First-principles data

With DFT (r2SCAN), we obtain for rhombohedral SrPd2Ag intermetallic (#166) a CIE L* of 80, an a* of 1, a color parameter b* of 4 and a chroma in the CIE L*a*b* colour space of 4.

Calculations on tetragonal Ta4V3Rh intermetallic (#123) with DFT (r2SCAN) yield a mean atoms-in-molecules (AIM) basin volume for Ta of 17.2 Å3, a mean atoms-in-molecules (AIM) basin volume for V of 12.2 Å3 and a mean atoms-in-molecules (AIM) basin volume for Rh of 19.8 Å3.

With DFT (r2SCAN), we obtain for orthorhombic Hf2ZrIn3 intermetallic (#65) a bulk modulus of 104 GPa.

With DFT (r2SCAN), we obtain for CaAuInAl (Cmc21) a mean atoms-in-molecules (AIM) charge on Ca of 1.38 e, a mean atoms-in-molecules (AIM) charge on Au of -2.16 e, a mean atoms-in-molecules (AIM) charge on In of -0.18 e and a mean atoms-in-molecules (AIM) charge on Al of 0.96 e.

Calculations on monoclinic Ba1 Br8 Ca2 Ge1 (#10) with r2SCAN+rVV10 yield an electric field gradient Vzz at Ba of 4.78 ×10²¹ V/m², an EFG asymmetry parameter η at the Ba site of 0.71, an unsigned quadrupole coupling constant (QCC) of Ba of 27.3 MHz, a highest pure quadrupole resonance frequency of barium of 14.7 MHz, an electric field gradient Vzz at Ca of 0.77 ×10²¹ V/m² and an EFG asymmetry parameter η at the Ca site of 0.55.

Calculations on cubic As1 O6 Sc1 Sr2 (#225) with DFT (r2SCAN) yield a mean atomic volume of 12 Å³ per atom.

With DFT (r2SCAN), we obtain for Be3Al2Si6O18 (P6/mcc) a bulk modulus divided by modulus of rigidity of 2.35, a vl of 10.5 km s⁻¹, a transverse wave speed cT of 5.48 km s⁻¹, an average sound velocity of 6.13 km s⁻¹, a Debye temperature (ΘD) of 804 K and a glass limit of κ_lat of 2.3 W/mK. Experiment gives it a longitudinal speed of sound of 10.168 km/s (beryl, single crystal, 298 K, sample of density 2.724 g/cm3, Hill average from single-crystal elastic constants, ultrasonic pulse), a transverse speed of sound of 5.377 km/s (beryl, single crystal, 298 K, sample of density 2.724 g/cm3, Hill average from single-crystal elastic constants, ultrasonic pulse), a mean speed of sound of 6.043 km/s (measured elastic constants) and a Debye temperature of 799 K (from elastic constants, measured elastic constants).

With DFT (r2SCAN), we obtain for hexagonal YGa2 intermetallic (#191) a ρλ product along the least favorable axis of 18.8 ×10⁻¹⁶ Ω m².